[PET-OMAD-S (machine-learned potential)] orthorhombic SnO2 (#20): volume per atom = 22 Å^3/atom [observed: SnO2 (P42/mnm): volume = 11.92 Å³/atom (diffraction)]
[PBEsol] orthorhombic ordered Sc0.5In0.5N (#31), uniaxially strained by +0.8% along [001]: volume per atom = 15 Å^3/atom
[r2SCAN] HfTi3N4 (Pm-3m): volume per atom = 10 Å^3/atom
[AM05] Hf3Co3GeSi2 (P-6): volume per atom = 14 Å^3/atom